## C15 Cr₂Nb (Fd3̄m)
r2SCAN+rVV10 results
isotropic shear modulus: 65.1 GPa
E (polycrystalline average): 180 GPa
Poisson's ratio (polycrystalline average): 0.379
elastic tensor component C11: 317 GPa
elastic tensor component C12: 213 GPa
elastic tensor component C13: 213 GPa
measured: shear modulus 81.7 GPa (experiment quoted from Thoma et al. 1997), Young's modulus 214.8 GPa (experiment quoted from Thoma et al. 1997), Poisson's ratio 0.34 (experiment quoted from Chu et al. 1995)

## Fe4O5 (Cmcm)
r2SCAN+U results
isotropic shear modulus: 65.4 GPa
E (polycrystalline average): 176 GPa
Poisson's ratio (polycrystalline average): 0.344
elastic tensor component C11: 364 GPa
elastic tensor component C12: 140 GPa
elastic tensor component C13: 126 GPa

## hcp Dy (P6₃/mmc)
optB86b-vdW results
isotropic shear modulus: 25.6 GPa
E (polycrystalline average): 63.9 GPa
Poisson's ratio (polycrystalline average): 0.250
elastic tensor component C11: 73.4 GPa
elastic tensor component C12: 22.1 GPa
elastic tensor component C13: 26.5 GPa
measured: shear modulus 24.7 GPa (α, hcp, 300 K), Young's modulus 61.4 GPa (α (hcp), 300 K), Poisson's ratio 0.247 (α, 298 K), C11 74.66 GPa (α, hcp, single crystal, 298 K, adiabatic), C12 26.16 GPa (hexagonal, single crystal, 298 K), C13 22.33 GPa (α, hcp, single crystal, 298 K, adiabatic)

## Cu₂Y (Imma)
BEEF-vdW results
isotropic shear modulus: 22.1 GPa
E (polycrystalline average): 60.5 GPa
Poisson's ratio (polycrystalline average): 0.368
elastic tensor component C11: 122 GPa
elastic tensor component C12: 52.4 GPa
elastic tensor component C13: 80.0 GPa

## MnP-type CrAs
BEEF-vdW results
isotropic shear modulus: 60.2 GPa
E (polycrystalline average): 140 GPa
Poisson's ratio (polycrystalline average): 0.164
elastic tensor component C11: 127 GPa
elastic tensor component C12: 44.2 GPa
elastic tensor component C13: 40.6 GPa

## rock-salt NaBr (Fm3̄m)
vdW-DF2 results
isotropic shear modulus: 12.5 GPa
E (polycrystalline average): 31.3 GPa
Poisson's ratio (polycrystalline average): 0.256
elastic tensor component C11: 42.9 GPa
elastic tensor component C12: 10.6 GPa
elastic tensor component C13: 10.6 GPa
measured: shear modulus 11.91 GPa (rock salt, 298 K, Hill average of single-crystal elastic constants, ultrasonic pulse), Young's modulus 28 GPa (cubic, 293 K, polycrystal average from single-crystal data), Poisson's ratio 0.26 (cubic, polycrystal, 293 K), C11 40.12 GPa (NaCl structure, single crystal, 298 K, adiabatic, ultrasonic), C12 10.01 GPa (cubic, single crystal, 300 K)

## SnNb₂C MAX phase
revPBE+D3 results
isotropic shear modulus: 96.3 GPa
E (polycrystalline average): 246 GPa
Poisson's ratio (polycrystalline average): 0.278
elastic tensor component C11: 288 GPa
elastic tensor component C12: 108 GPa
elastic tensor component C13: 144 GPa
measured: Young's modulus 216 GPa

## BN (F-43m)
rev-vdW-DF2 results
isotropic shear modulus: 384 GPa
E (polycrystalline average): 859 GPa
Poisson's ratio (polycrystalline average): 0.119
elastic tensor component C11: 782 GPa
elastic tensor component C12: 173 GPa
elastic tensor component C13: 173 GPa
measured: shear modulus 405 GPa (cubic (c-BN)), Young's modulus 890 GPa (cubic), Poisson's ratio 0.15 (cubic), C11 820 GPa (cubic (c-BN)), C12 190 GPa

## GaCr₂C (P6₃/mmc)
MS2 results
isotropic shear modulus: 93.2 GPa
E (polycrystalline average): 232 GPa
Poisson's ratio (polycrystalline average): 0.242
elastic tensor component C11: 266 GPa
elastic tensor component C12: 108 GPa
elastic tensor component C13: 78.0 GPa

## rock-salt MgS (Fm-3m)
BEEF-vdW results
isotropic shear modulus: 52.8 GPa
E (polycrystalline average): 128 GPa
Poisson's ratio (polycrystalline average): 0.212
elastic tensor component C11: 137 GPa
elastic tensor component C12: 42.6 GPa
elastic tensor component C13: 42.6 GPa

## C49 ZrSi₂
r2SCAN0 results
remark: perhaps far from converged in the k-mesh
isotropic shear modulus: 111 GPa
E (polycrystalline average): 263 GPa
Poisson's ratio (polycrystalline average): 0.188
elastic tensor component C11: 263 GPa
elastic tensor component C12: 84.1 GPa
elastic tensor component C13: 97.5 GPa
measured: Young's modulus 234.8 GPa (ceramic, 293 K, hot pressed, grain size 20-30 um), Poisson's ratio 0.22

## 312 MAX phase Ti₃GeC₂
vdW-DF2 results
isotropic shear modulus: 106 GPa
E (polycrystalline average): 258 GPa
Poisson's ratio (polycrystalline average): 0.212
elastic tensor component C11: 304 GPa
elastic tensor component C12: 80.3 GPa
elastic tensor component C13: 74.2 GPa
measured: shear modulus 142 GPa, Young's modulus 340 GPa (300 K, ultrasonic pulse echo), Poisson's ratio 0.19 (300 K, ultrasonic pulse echo)

## orthorhombic LaGaO3 (Pnma)
revPBE results
isotropic shear modulus: 71.7 GPa
E (polycrystalline average): 185 GPa
Poisson's ratio (polycrystalline average): 0.287
elastic tensor component C11: 206 GPa
elastic tensor component C12: 96.5 GPa
elastic tensor component C13: 93.6 GPa

## NbFeSb (F-43m)
PBE0 results
isotropic shear modulus: 94.3 GPa
E (polycrystalline average): 243 GPa
Poisson's ratio (polycrystalline average): 0.290
elastic tensor component C11: 373 GPa
elastic tensor component C12: 104 GPa
elastic tensor component C13: 104 GPa

## fcc Ir (Fm3̄m)
RPBE results
isotropic shear modulus: 213 GPa
E (polycrystalline average): 527 GPa
Poisson's ratio (polycrystalline average): 0.237
elastic tensor component C11: 562 GPa
elastic tensor component C12: 219 GPa
elastic tensor component C13: 219 GPa
measured: shear modulus 214 GPa, Young's modulus 528 GPa (fcc), Poisson's ratio 0.26, C11 580 GPa (single crystal, 300 K), C12 242 GPa (fcc, 298 K)

## BeAlSiO4(OH) (P21/c)
revPBE results
isotropic shear modulus: 88.0 GPa
E (polycrystalline average): 218 GPa
Poisson's ratio (polycrystalline average): 0.236
elastic tensor component C11: 253 GPa
elastic tensor component C12: 73.4 GPa
elastic tensor component C13: 90.3 GPa